First-principles data

Crystal & Symmetry & Case & measured & Theory & Result \\
\hline
RuLiGa$_2$ & Fm$\bar{3}$m & - & volume 14.03 Å³/atom (diffraction) & WC & average volume per atom 13 Å3/atom \\
Si$_2$C$_3$ & I$\bar{4}$m2 & +1.2% uniaxial deformation along [001] & - & CHGNet 0.3.0 (machine-learned potential) & average volume per atom 10 Å3/atom \\
In$_2$GeSnO$_7$ & Cm & - & - & LDA & calculated smallest direct gap 1.570 eV \\
Y$_2$ScInN$_4$ & Pmmm & shear strain of +2.25% between the [100] and [010] directions & - & PBE & directional harmonic mean hole mass ⟨1/m$_h$*⟩⁻¹ 0.361 mₑ; strain energy E$_s$ 2.687 meV per atom; shear stress τ 2.809 GPa \\